Calculated properties

With r2SCAN, we obtain for NiNbMo2 (Fm-3m) a V/N of 15.0 A^3/atom.
With r2SCAN, we obtain for SrPbTi2O6 (P4/mmm) (at 9 GPa) a V/N of 11.6 A^3/atom.
Calculations on InGa6Sb7 (Imm2) (+1.5% uniaxial strain along [010]) with MACE-MPA-0 (machine-learned potential) yield a V/N of 30.9 A^3/atom.
Calculations on Sn2GeSi (R3m) (at 1.5 GPa) with PET-OMAD-S (machine-learned potential) yield a V/N of 26.9 A^3/atom.
Calculations on Zn2SeO (P3m1) with MACE-MPA-0 (machine-learned potential) yield a V/N of 17.7 A^3/atom.
Calculations on Bi2AuCuS4 (Pm) with MACE-MPA-0 (machine-learned potential) yield a V/N of 23.4 A^3/atom.
Calculations on hcp La (P63/mmc) (+1.6% biaxial strain in the (0001) plane) with BLYP yield a V/N of 41.3 A^3/atom. In the lab, unstrained La (Fm-3m) shows a volume of 37.03 Å³/atom (diffraction).
With GFN1-xTB (tight binding), we obtain for GaAl6As5Sb2 (R3m) (+1.6% biaxial strain in the (0001) plane) a V/N of 23.6 A^3/atom.
Calculations on MgZn5O6 (Cm) (-0.75% biaxial strain in the (001) plane) with PBE yield a V/N of 12.3 A^3/atom.
With PET-OMAD-S (machine-learned potential), we obtain for InSc2AlO6 (R3) (+1% biaxial strain in the (0001) plane) a V/N of 11.1 A^3/atom.
With MACE-MPA-0 (machine-learned potential), we obtain for Ta10Ge5Si (Fmm2) a V/N of 16.4 A^3/atom.
Calculations on ZnNi2O4 (Fd-3m) (+1% biaxial strain in the (111) plane) with PBEsol yield a V/N of 9.8 A^3/atom.
Calculations on MgZn3O4 (Pmm2) with rigid-ion Morse (force field) yield a V/N of 11.8 A^3/atom.
With r2SCAN, we obtain for LuYAl2O6 (P4/mmm) a V/N of 9.8 A^3/atom.
With LDA, we obtain for NaBiS2 (I41/amd) a V/N of 22.1 A^3/atom.
With PET-OMat-S+D3(BJ) (machine-learned potential), we obtain for MgCdSn2O6 (Cm) (-3% uniaxial strain along [100]) a V/N of 12.9 A^3/atom.
With PBE, we obtain for Bi (P4/nmm) a V/N of 34.9 A^3/atom. As measured, Bi (R-3m) has a volume of 35.38 Å³/atom (diffraction).
Calculations on SnSi2GeO8 (P1) with rigid-ion Morse (force field) yield a V/N of 16.6 A^3/atom.
Calculations on Ga3AlO6 (Cm) with SevenNet-0+D3(BJ) (machine-learned potential) yield a V/N of 10.5 A^3/atom.
With r2SCAN, we obtain for fcc Au a V/N of 17.6 A^3/atom. In experiments on Au (Fm-3m), the volume is 16.96 Å³/atom (diffraction).
With SevenNet-l3i5 (machine-learned potential), we obtain for Sn3Si (R3m) a V/N of 31.8 A^3/atom.
Calculations on GaAlP2 (P3m1) (P3m1 order with 50% unlike pairs) with GFN1-xTB (tight binding) yield a V/N of 21.9 A^3/atom.
Calculations on GeSb2Te4 (R-3m) with PBEsol yield a V/N of 28.8 A^3/atom.
Calculations on 1T-HfS2 (+1.5% biaxial strain in the (0001) plane) with MACE-MPA-0+D3(BJ) (machine-learned potential) yield a V/N of 22.1 A^3/atom.